| crystal | space group | system | theory | calculated band gap [eV] | measured |
|---|---|---|---|---|---|
| orthorhombic silver(I) sulfide | Cmcm | (010) slab, 6.9 Å film | PBEsol | 1.53 | bulk Ag2S (P21/c): band gap = 1.14 eV |
| orthorhombic nickel monogermanide | Pnma | (010) slab, 5.1 Å film | WC | 0.00 | - |
| SrCaPBr | - | slab cut parallel to the (110) plane, about 9 Å thick (on the ordered crystal's own axes), with Zn for the outermost Ca | revPBE | 0.00 | - |
| Hf2SSe3 | C2/m | - | optB88-vdW | 0.51 | Hf2SSe3 (alloy, P-3m1): band gap = 1.35 eV (300 K, optical absorption edge) |
| hexagonal YNiAl | P-62m | - | PBE | 0.00 | - |
| orthorhombic ordered Hf0.25Zr0.75O2 | Amm2 | - | r²SCAN | 4.70 | - |
| trigonal ordered CdSe0.5Te0.5 | P3m1 | (11-20) slab, 8.9 Å film | HSE06@PBE | 2.17 | - |
| AuCu3-type LuPd3 | - | (111) slab, 4.6 Å film | rev-vdW-DF2 | 0.00 | bulk LuPd3 (Pm-3m): band gap = 0 eV (a metal, no gap) |
| HfTiO4 | Pc | - | PBEsol | 2.83 | HfTiO4 (orthorhombic, Pbcn): optical gap = 3.42 eV (film, as deposited, indirect allowed transition, XPS Hf:Ti 0.48:0.52, optical absorption) |
| orthorhombic ordered TiGa0.5Al0.5 | Pmmm | (110) slab, 6.9 Å film | vdW-DF-cx | 0.00 | - |
| Pt4Te5S3 | - | sheet | HSE06@PBE | 1.02 | - |
| InAs | Cmc21 | - | PBE | 0.00 | InAs (phase not stated): band gap = 0.36 eV (300 K, thermal band gap) |